{"compound": "GeBi2Te4", "space_group": "R3m", "method": "DFT (LDA)", "remark": "doubtful: the k-points may have missed a band edge, or a crossing of bands", "computed minimum vertical band gap [eV]": 0.354, "measured": "GeBi2Te4 (trigonal, R-3m): band gap = 0.19 eV"}
{"compound": "LiMgH3", "space_group": "R3c", "method": "revPBE", "computed minimum vertical band gap [eV]": 4.468}
{"compound": "SnSi2C3(1 0 0) surface", "space_group": "Imm2", "system": "thickness t = 9.7 Å", "method": "HSE06@PBE", "computed minimum vertical band gap [eV]": 1.369}
{"compound": "beta-Ga2O3", "space_group": "C2/m", "system": "(100) surface, 5.9 Å film", "method": "HSE06@PBE", "computed minimum vertical band gap [eV]": 4.154, "measured": "bulk Ga2O3 (β, C2/m): smallest direct gap = 4.9 eV (ARPES)"}
{"compound": "SnPtS2Se2", "space_group": "Pm", "system": "sheet, 1 layer", "method": "HSE06@PBE", "computed minimum vertical band gap [eV]": 2.011}
{"compound": "In3Al2As5", "space_group": "Imm2", "system": "(100) surface, 6.3 Å film", "method": "DFT (LDA)", "computed minimum vertical band gap [eV]": 0.625}
{"compound": "chalcopyrite CuGaSe2(1 1 0) surface", "space_group": "I-42d", "system": "thickness t = 8.0 Å", "method": "hybrid DFT (HSE06)", "computed minimum vertical band gap [eV]": 2.001, "measured": "bulk CuGaSe2 (chalcopyrite, I-42d): band gap = 1.68 eV (300 K)"}
{"compound": "alpha-LiSiNO", "method": "HSE06@PBE", "computed minimum vertical band gap [eV]": 6.857}
{"compound": "rock-salt BaS", "method": "PBE+D3(BJ)", "computed minimum vertical band gap [eV]": 2.306, "measured": "smallest direct gap = 3.94 eV (NaCl structure, 2 K, at X)"}
{"compound": "GeBiSbSe4", "space_group": "R3m", "method": "HSEsol", "remark": "doubtful: the step to a band edge, which was taken from another method's bands, may not hold here", "computed minimum vertical band gap [eV]": 0.294}
{"compound": "ceria (CeO2)", "space_group": "Fm-3m", "system": "(111) surface, 9.3 Å film", "method": "hybrid DFT (HSE06)", "computed minimum vertical band gap [eV]": 3.669, "measured": "bulk CeO2 (cubic fluorite, Fm-3m): smallest direct gap = 3.27 eV (powder, UV-vis absorption)"}
{"compound": "Ga4AlPAs4", "space_group": "Imm2", "system": "(100) surface, 8.0 Å film", "method": "HSE06@PBE", "computed minimum vertical band gap [eV]": 1.732}
{"compound": "MgCd4Se3Te2(11-20) surface", "space_group": "R3m", "system": "thickness t = 8.8 Å", "method": "DFT (PBE)", "computed minimum vertical band gap [eV]": 1.574}
{"compound": "rock-salt CaO", "method": "HSE06@PBE", "computed minimum vertical band gap [eV]": 6.030, "measured": "smallest direct gap = 6.88 eV (NaCl structure, 2 K, at X)"}
{"compound": "LaSi2TaO8(1 0 0) surface", "space_group": "I-4m2", "system": "thickness t = 3.4 Å", "method": "DFT (PBE)", "computed minimum vertical band gap [eV]": 1.853}
{"compound": "beta-Li5AlO4", "method": "PBE0@PBE", "computed minimum vertical band gap [eV]": 7.581}
{"compound": "ilmenite-type LiAsO3", "space_group": "R-3", "system": "(11-20) surface, 9.6 Å film", "method": "DFT (LDA)", "computed minimum vertical band gap [eV]": 2.878}
{"compound": "Al6SbAs5(10-10) surface", "space_group": "P31m", "system": "thickness t = 6.1 Å", "method": "HSE06@PBE", "computed minimum vertical band gap [eV]": 1.712}
{"compound": "γ-SnF2(0 0 1) surface", "system": "thickness t = 10.3 Å", "method": "DFT (PBE)", "computed minimum vertical band gap [eV]": 2.910}
{"compound": "ordered HgS0.5Se0.5(11-20) surface", "space_group": "P3m1", "system": "thickness t = 6.5 Å", "method": "HSEsol", "computed minimum vertical band gap [eV]": 1.891}
{"compound": "GeS(11-20) surface", "space_group": "R3m", "system": "thickness t = 22.6 Å", "method": "hybrid DFT (HSE06)", "computed minimum vertical band gap [eV]": 0.988, "measured": "bulk GeS (Pnma): smallest direct gap = 1.6 eV (single crystal, room-temperature absorption)"}
{"compound": "ilmenite-type ZnTiO3", "space_group": "R-3", "system": "(0001) surface, 18.4 Å film", "method": "DFT (LDA)", "computed minimum vertical band gap [eV]": 3.142, "measured": "bulk ZnTiO3 (R-3): band gap = 3.06 eV"}
{"compound": "MgSn2O3(0 1 0) surface", "space_group": "P2_1/m", "system": "thickness t = 6.0 Å", "method": "DFT (PBE)", "computed minimum vertical band gap [eV]": 1.724}
{"compound": "ordered Ge0.25Si0.75(0 0 1) surface", "space_group": "P2/m", "system": "13.4 Å thick hydrogen-passivated film", "method": "PBE0@PBE", "computed minimum vertical band gap [eV]": 1.965}
{"compound": "SnGe2SeTe2(11-20) surface", "space_group": "P3m1", "system": "thickness t = 8.4 Å", "method": "DFT (r2SCAN)", "computed minimum vertical band gap [eV]": 1.080}
{"compound": "ordered In0.5Ga0.5Se", "space_group": "P3m1", "system": "freestanding sheet, layer count 2", "method": "PBE+D3", "computed minimum vertical band gap [eV]": 0.992}
{"compound": "NaBiS2", "system": "(11-20) surface slab, ≈8-Å-thick layer, film plane {110} in the underlying cubic frame, outermost Bi exchanged for Sb", "method": "DFT (PBE)", "computed minimum vertical band gap [eV]": 1.895}
{"compound": "Ga3PAs2", "space_group": "Imm2", "system": "(010) surface, 11.8 Å film", "method": "HSE06@PBE", "computed minimum vertical band gap [eV]": 2.056}
{"compound": "ordered Sn0.5Si0.5O2", "space_group": "Cmmm", "method": "PBE0@PBE", "computed minimum vertical band gap [eV]": 4.851}
{"compound": "MgCdZn2O4(0 1 0) surface", "space_group": "Cm", "system": "thickness t = 6.7 Å", "method": "PBE+D3(BJ)", "computed minimum vertical band gap [eV]": 1.491}
{"compound": "Ba2LaTaO6(0 1 0) surface", "space_group": "C2/m", "system": "thickness t = 9.2 Å", "method": "HSE06@PBE", "computed minimum vertical band gap [eV]": 3.633}
{"compound": "IrSbTe(1 0 0) surface", "space_group": "Pca2_1", "system": "thickness t = 12.8 Å", "method": "revPBE", "computed minimum vertical band gap [eV]": 0.418}